{"compound": "Ni2As", "space_group": "Cmc21", "method": "r²SCAN", "calculated bandgap energy [eV]": 0.00}
{"compound": "Cs2Cu2ThS4", "space_group": "C2/m, no. 12", "method": "an optimally tuned hybrid with spin-orbit coupling", "calculated bandgap energy [eV]": 2.54}
{"compound": "Ba4Nd2Cu5TaO14", "space_group": "P4/mbm, no. 127", "method": "r²SCAN", "remark": "4f levels left out", "calculated bandgap energy [eV]": 0.00}
{"compound": "Zn5Sb4O15", "space_group": "P3c1, no. 158", "method": "HSE06", "calculated bandgap energy [eV]": 2.12}
{"compound": "Li2Ba2Mg2Al2GeSiN8", "space_group": "P1, no. 1", "method": "DD-r²SCANH with spin-orbit coupling", "calculated bandgap energy [eV]": 4.35}
{"compound": "BaCd3Al2Si2O10F2", "space_group": "C2, no. 5", "method": "HSE06", "calculated bandgap energy [eV]": 4.54}
{"compound": "TeO2", "space_group": "P42/mbc, no. 135", "observed": "TeO2 (α, P41212): optical gap = 3.75 eV", "method": "HSE06", "calculated bandgap energy [eV]": 4.78}
{"compound": "HgCdBe2Se4", "space_group": "I-4, no. 82", "method": "DD-r²SCANH with spin-orbit coupling", "calculated bandgap energy [eV]": 2.42}
{"compound": "Mo5O12", "space_group": "P213, no. 198", "method": "r²SCAN+U", "calculated bandgap energy [eV]": 2.33}
{"compound": "BaCaBe4N4", "space_group": "P4/nbm, no. 125", "system": "start: r²SCAN", "method": "GW (G0W0 from r²SCAN)", "calculated bandgap energy [eV]": 3.21}
{"compound": "Ag2Nb3S6", "space_group": "Cmc21, no. 36", "method": "r²SCAN", "calculated bandgap energy [eV]": 0.00}
{"compound": "Mg12Be12Al3Si22P47", "space_group": "P1, no. 1", "method": "LAK", "calculated bandgap energy [eV]": 0.81}
{"compound": "Nd5NiBi2", "space_group": "Pbam, no. 55", "method": "r²SCAN", "remark": "4f levels left out", "calculated bandgap energy [eV]": 0.00}
{"compound": "Sc2BO2", "space_group": "R-3m", "method": "r²SCAN", "calculated bandgap energy [eV]": 0.00}
{"compound": "BaSr3Te2Se2", "space_group": "R-3m, no. 166", "method": "HSE06", "calculated bandgap energy [eV]": 2.52}
{"compound": "Hg3ZnBeSe5", "space_group": "P1", "method": "G0W0 with spin-orbit coupling", "calculated bandgap energy [eV]": 1.08}
{"compound": "Ti2FeCo3GaGe", "space_group": "R3m, no. 160", "method": "r²SCAN", "calculated bandgap energy [eV]": 0.00}
{"compound": "VO2F", "space_group": "P21/c, no. 14", "method": "HSE06", "calculated bandgap energy [eV]": 3.27}
{"compound": "Cs5Ti4O6F9", "space_group": "P63/mmc, no. 194", "method": "HSE06", "calculated bandgap energy [eV]": 4.45}
{"compound": "PrRhS3", "space_group": "Pnma, no. 62", "method": "DD-r²SCANH", "remark": "4f levels left out", "calculated bandgap energy [eV]": 1.21}
{"compound": "Ca3SiO4(O2)", "space_group": "P21", "system": "no spin", "method": "r²SCAN+rVV10", "calculated bandgap energy [eV]": 3.62}
{"compound": "KGe2N3", "space_group": "Cmc21, no. 36", "method": "r²SCANh", "calculated bandgap energy [eV]": 3.16}
{"compound": "FeSi22O44(AsO4)", "space_group": "P1, no. 1", "method": "HSE06", "calculated bandgap energy [eV]": 4.83}
{"compound": "In2Se2S", "space_group": "I41/amd, no. 141", "method": "HSE06", "calculated bandgap energy [eV]": 1.45}
{"compound": "LaCuOSe", "space_group": "P4/nmm", "observed": "band gap = 2.8 eV (powder, diffuse reflectance absorption edge)", "method": "DD-r²SCANH with spin-orbit coupling", "calculated bandgap energy [eV]": 2.81}
{"compound": "Ba2Pd3", "space_group": "Cmce, no. 64", "method": "r²SCAN", "calculated bandgap energy [eV]": 0.00}
{"compound": "La6MoSb2", "space_group": "P-62m", "method": "r²SCAN", "calculated bandgap energy [eV]": 0.00}
{"compound": "YTeCl", "space_group": "Pnma", "method": "HSE06", "calculated bandgap energy [eV]": 2.44}
{"compound": "PbLa7GaAl7O24", "space_group": "P1, no. 1", "method": "r²SCANh", "calculated bandgap energy [eV]": 1.73}
{"compound": "Nb2ZnN", "space_group": "Cmcm, no. 63", "method": "r²SCAN", "calculated bandgap energy [eV]": 0.00}
{"compound": "ordered W0.5Mo0.5Te2", "space_group": "Pmn21, no. 31", "method": "r²SCAN+rVV10", "calculated bandgap energy [eV]": 0.00}
{"compound": "Li4Zn3S5", "space_group": "R3m", "method": "HSE06", "calculated bandgap energy [eV]": 3.44}